tetragonal ordered InP₀.₅As₀.₅ in No. 115 | r2SCAN meta-GGA | lowest optical phonon at the zone centre (negative if imaginary): 64.82 cm⁻¹
trigonal Mg₂ZnO₃ in No. 156 | PET-OMat-S (machine-learned potential) | volume: 12.3 Å³/atom
monoclinic Cr₅Te₈ in No. 12 | DFT-LDA | volume: 22.2 Å³/atom
trigonal ordered Sc₀.₂₅In₀.₇₅N in No. 156 | r2SCAN meta-GGA | volume: 15.3 Å³/atom
ZrGeSiO6 in P2 | MACE-MPA-0 (machine-learned potential) (remark: without LO-TO splitting) | highest zone-center phonon: 979 cm-1
LiAg2Sb in Fm-3m | DFT (PBE) | density: 7.376 g/cm³ | mean distance to the nearest neighbour: 2.931 Å | lattice constant a: 6.769 Å | mean distance from the Sb site to its 8 nearest neighbours: 2.931 Å
rutile HfO₂ | HSE06 hybrid DFT | calculated smallest direct gap: 5.675 eV [experiment: HfO2 (monoclinic, P21/c): smallest direct gap 5.61 eV (powder, 300 K, diffuse reflectance)]
MgSnN2 in R3m | DFT (PBE) | formation energy: -0.21 eV/atom
monoclinic MgSiO₃ in No. 12 | DFT (PBE) | calculated band gap: 4.47 eV [experiment: MgSiO3 (enstatite, Pbca): band gap 8.8 eV (300 K, normal-incidence specular reflectance)]
HfTaNb2C4 in Cmmm, at 3 GPa | MACE-MPA-0 (machine-learned potential) | volume: 11.5 Å³/atom
tetragonal Pb₂CoMgO₄ in No. 123 | DFT (PBEsol) | volume: 14.2 Å³/atom
orthorhombic TaW₂ in No. 69 | DFT (PBEsol) | lattice constant a: 3.185 Å | lattice constant b: 4.533 Å | lattice constant c: 13.50 Å | density: 18.70 g/cm³ | mean distance to the nearest neighbour: 2.728 Å | shortest distance from Ta to its first shell of neighbours: 2.770 Å
CuGaS2 in P3m1 | PET-MAD-S 1.6 (machine-learned potential) | volume: 18.8 Å³/atom [experiment: CuGaS2 (I-42d): volume 18.72 Å³/atom (diffraction)]
hexagonal ordered W₀.₅Mo₀.₅O₂ in No. 187 | DFT-LDA | lowest optical phonon at the zone centre (negative if imaginary): 28.07 cm⁻¹
monoclinic W₄S₃Se₄Te in No. 8 | r2SCAN+D3(BJ) | formation energy: -0.66 eV/atom
tetragonal HfZrTi₂O₈ in No. 89 | DFT (PBEsol) (remark: doubtful: it includes the strain energy of another functional's geometry) | formation energy: -3.30 eV/atom
orthorhombic InB₃N₃P in No. 25 | PBE0@PBE (remark: doubtful: the step to a band edge, which was taken from another method's bands, may not hold here) | calculated smallest direct gap: 2.166 eV
trigonal CoAl₂ in No. 164 | DFT (PBEsol) | formation energy: -0.20 eV/atom
orthorhombic InS in No. 58 | DFT (PBE) | volume: 26.1 Å³/atom [experiment: volume 23.29 Å³/atom (diffraction)]
rhombohedral MgCdSnGeO₆ in No. 146 | DFT-LDA | hole mass (harmonic mean over directions): 2.231 m_e
Na2AgInF6 in Fm-3m | r2SCAN meta-GGA | calculated band gap: 1.40 eV
orthorhombic Li₃PSeS₃ in No. 38 | DFT (PBE) (remark: doubtful) | hole mass (harmonic mean over directions): 1.274 m_e
ordered In₀.₅Ga₀.₅Se, atomically thin sheet | rev-vdW-DF2 (remark: doubtful) | electron affinity: 4.55 eV
rhombohedral ScGa₂AlO₆ in No. 146 | SevenNet-l3i5 (machine-learned potential) | lowest optical phonon at the zone centre (negative if imaginary): 159.9 cm⁻¹